DFT results

[PBEsol+DMFT] NbAgGe2 (P4/nmm): calculated band gap = 0.00 eV
[BEEF-vdW] LaAg2Zn, (11-20) film, about 11 Å thick (on the ordered crystal's own axes), with Cu for the outermost Ag: calculated band gap = 0.00 eV
[HSE12s] fcc platinum(311) surface, film 4.7 angstroms in thickness: calculated band gap = 0.00 eV [experiment: bulk Pt (Fm-3m): band gap = 0 eV (a metal, no gap)]
[HSE06] Ba2CN2BrCl (P1): calculated band gap = 5.09 eV
[PBEsol+DMFT] ScNi2Ge3(001) surface (I4/mmm), film 11.9 angstroms in thickness: calculated band gap = 0.00 eV
[PBEsol+DMFT] MnCo4Ga5(110) surface (P4/mmm), film 5.9 angstroms in thickness: calculated band gap = 0.00 eV
[HSE06+D3] AlBiSe (P21/m), sheet, 2 layers: calculated band gap = 1.35 eV
[r²SCAN+rVV10] CoInSn (P4/mbm): calculated band gap = 0.00 eV
[HSE06] NaLa2TlSe2S2 (P2/m): calculated band gap = 2.10 eV
[r2SCAN] Zr2NiCu(010) surface (P21/m), film 4.1 angstroms in thickness: calculated band gap = 0.00 eV
[PBEsol] CsCl-type HfRu(110) surface, film 13.6 angstroms in thickness: calculated band gap = 0.00 eV
[HISS] Pb5SSe2Te2(100) surface (I4mm), film 9.3 angstroms in thickness: calculated band gap = 1.25 eV
[r2SCAN] Bi2C3N6 (R-3c): calculated band gap = 2.33 eV
[HSE06] TiCo2Al5 (P2/m): calculated band gap = 0.00 eV
[r2SCAN] Hf2Ge (I4/mcm), (101) surface, 6.1 Å film: calculated band gap = 0.00 eV [experiment: bulk Hf2Ge (I4/mcm): band gap = 0 eV (metallic, no gap)]
[HSE06] barium copper sulfide fluoride, film, in (100) orientation,, roughly 8 angstroms thick: calculated band gap = 2.89 eV
[HSE06] Ru4Rh(10-11) surface (P-3m1), film 9.3 angstroms in thickness: calculated band gap = 0.00 eV
[GAM] InGaAl4As6 (Cm): calculated band gap = 0.72 eV
[HSE06] indium(III) arsenide(001) surface (P42/mnm), film 6.5 angstroms in thickness: calculated band gap = 0.78 eV [experiment: bulk InAs (zinc blende, F-43m): band gap = 0.36 eV]
[HSE06] InGa4P5(100) surface (I-4m2), film 7.8 angstroms in thickness: calculated band gap = 1.85 eV
[HSE06] Pd8AuZn2 (C2/m): calculated band gap = 0.00 eV
[MS0] potassium niobium oxide (R-3): calculated band gap = 4.40 eV
[LDA] magnesium hexafluorostannate (P4/mmm): calculated band gap = 0.00 eV
[HSE06] SrPt2As2(010) surface (P21/c), film 8.9 angstroms in thickness: calculated band gap = 0.00 eV [experiment: bulk SrPt2As2 (incommensurate orthorhombic variant of CaBe2Ge2 type): band gap = 0 eV (a metal, no gap)]
[PBEsol] FeIr8(100) surface (I4/mmm), film 8.1 angstroms in thickness: calculated band gap = 0.00 eV
[PBEsol] YFe2GeP(100) surface (I4mm), film 7.7 angstroms in thickness: calculated band gap = 0.00 eV
[LDA] AuTlBr4 (C2/m): calculated band gap = 0.68 eV
[PBEsol] Cs2CaZn2Se3S (Cm): calculated band gap = 1.96 eV
[r2SCAN] Li2HgSiSe4 (I-42m): calculated band gap = 1.60 eV
[PBEsol+DMFT] CaNi2SiAs(100) surface (I4mm), film 6.0 angstroms in thickness: calculated band gap = 0.00 eV
[HSE06] MgCd4O5 (I-4): calculated band gap = 1.64 eV
[r2SCAN] FeIr2Rh(100) surface (I-4m2), film 3.8 angstroms in thickness: calculated band gap = 0.00 eV